formula & space group & system & method & remark & result & experiment \\
\hline
La3In2Ge4 & No. 12 & - & r²SCAN & - & formation energy -0.69 eV atom⁻¹ & - \\
ordered Ge0.875Si0.125 & No. 115 & uniaxially strained by +2% along [100], zero transverse strain & GFN1-xTB (tight binding) & - & calculated VBM–CBM gap 0.00 eV & - \\
Cd2GeSe4 & No. 40 & - & PET-OMAD-S (machine-learned potential) & - & bulk modulus K 33 GPa & - \\
BePb3S4 & P-43m & - & HSE & doubtful & calculated minimum direct energy gap 1.371 eV & - \\
Cu2HgSiSeS2Te & No. 8 & +3% axial strain in the [001] direction & HSE & - & a-axis lattice constant 8.168 Å; b-axis length 7.953 Å; cell length c 6.957 Å; ρ 5.729 g cm⁻³; mean nearest-neighbor separation 2.324 Å; shortest bond length from S to its first coordination sphere 2.154 Å & - \\
Y2SiCrO8 & No. 82 & lattice fixed to that of Y2SiMoO8 & HSE & - & calculated minimum direct energy gap 2.308 eV; orientationally averaged effective hole mass (harmonic average) 3.927 m_0 & - \\
W3Zn3O8 & No. 166 & - & GGA-PBEsol & - & formation energy -1.56 eV atom⁻¹ & - \\
ZrRu6Si5 & No. 65 & - & AM05 & - & average DOS within approximately ±0.4 eV of the Fermi level 0.293 states/eV per atom & - \\
LiSc2BiO6 & No. 146 & under biaxial strain of -2.25% in the (0001) plane & HISS & doubtful & CBM effective mass 0.83 m_0 & - \\
MoSbBi & C2/m & - & TM & - & average DOS within approximately ±0.2 eV of the Fermi level 0.519 states/eV per atom & - \\
Ge2H6O2S & No. 63 & - & optB88-vdW & - & calculated VBM–CBM gap 3.01 eV & - \\
Ni3AuIn2 & No. 191 & under biaxial strain of -1.6% in the (0001) plane & TPSS & - & volume per atom 16.3 Å³/atom & - \\
CdMoF6 & No. 148 & - & PBEsol0 & - & maximum local spin moment 1.289 μB & - \\
ordered Mg0.5Cd0.5Cl & No. 194 & - & vdW-DF-C09 & - & relative energy vs. the R-3m polymorph 0.22 meV atom⁻¹ & - \\
Sr2AgZn2Sb3 & No. 194 & at 0.5 gigapascals & B3LYP & doubtful & calculated minimum direct energy gap 0.217 eV & - \\
W2Ru7Ir & No. 156 & - & r²SCAN & - & formation energy 0.02 eV atom⁻¹ & - \\
D019 V3Sn & - & under biaxial strain of -1% in the (0001) plane & PET-MAD-S 1.6 (machine-learned potential) & - & volume per atom 15.2 Å³/atom & unstrained V3Sn (P63/mmc): volume 15.99 Å³/atom (diffraction) \\
RhPdO2 delafossite & - & -1.6% axial strain in the [0001] direction & PBEsol+DMFT & - & largest paramagnetic-state d-shell local moment at long times 0.085 μB; largest equal-time local magnetic moment of any d shell 1.036 μB; quasiparticle mass enhancement 1.267 & - \\
SrAu2Ga2 & No. 70 & - & PET-OMat-S (machine-learned potential) & - & formation energy -0.51 eV atom⁻¹ & - \\
VPd & No. 123 & lattice fixed to that of VAu & r²SCAN & - & average DOS within approximately ±0.4 eV of the Fermi level 1.161 states/eV per atom & - \\
Hg3Bi2S2Cl8 & C2/m & +0.8% biaxial strain in the (100) plane & rev-vdW-DF2 & - & volume per atom 27.1 Å³/atom & unstrained Hg3Bi2S2Cl8 (C2/m): volume 26.40 Å³/atom (293 K, diffraction) \\
Mg2ScN & No. 166 & lattice fixed to that of Mg2InN & r2SCAN+SOC & - & calculated VBM–CBM gap 0.00 eV & - \\
Co6ZnGe & No. 123 & NM calculation & GGA-PBEsol & - & a-axis lattice constant 4.109 Å; cell length c 5.080 Å; ρ 9.517 g cm⁻³; mean nearest-neighbor separation 2.414 Å & - \\
La2AsTe & No. 194 & - & r²SCAN & - & formation energy -1.89 eV atom⁻¹ & - \\
TaAl & No. 221 & - & PET-OMat-S (machine-learned potential) & - & formation energy 0.08 eV atom⁻¹ & TaAl (phase not stated): formation enthalpy -19.2 kcal/mol, or -0.416 eV/atom (298 K) \\
CuPS3 & No. 136 & at 2 gigapascals & HSE & - & calculated VBM–CBM gap 2.31 eV & CuPS3 (P42/mnm) at ambient pressure: band gap 2.2 eV (298 K, UV-vis diffuse reflectance) \\
Ba4SiF4 & No. 12 & - & GGA-PBEsol & - & formation energy -2.54 eV atom⁻¹ & - \\
In3Sb2As & No. 139 & +1.6% axial strain in the [110] direction & PET-OMat-S (machine-learned potential) & - & volume per atom 27.6 Å³/atom & - \\
FeCuAl & No. 129 & up-up-down-down spin configuration & r²SCAN & - & magnetization M 0.00 μB per atom & - \\
BaSrHgPb & F-43m & - & BEEF-vdW & without LO-TO splitting & maximum zone-center phonon frequency (no LO-TO splitting) 90 cm⁻¹ & - \\
Sr2OsBiO6 & R-3 & - & r²SCAN & - & arithmetic mean of the Voigt and Reuss shear moduli 36.75 GPa; Hill Young's modulus EH 101.2 GPa; second-order elastic constant C11 228.7 GPa; second-order elastic constant C12 123.7 GPa; second-order elastic constant C13 91.14 GPa; second-order elastic constant C33 184.6 GPa & - \\
wurtzite MgTe & P63mc & -4.5% uniaxial strain along [11-20] & HSE & - & average transverse strain 1.405 % & - \\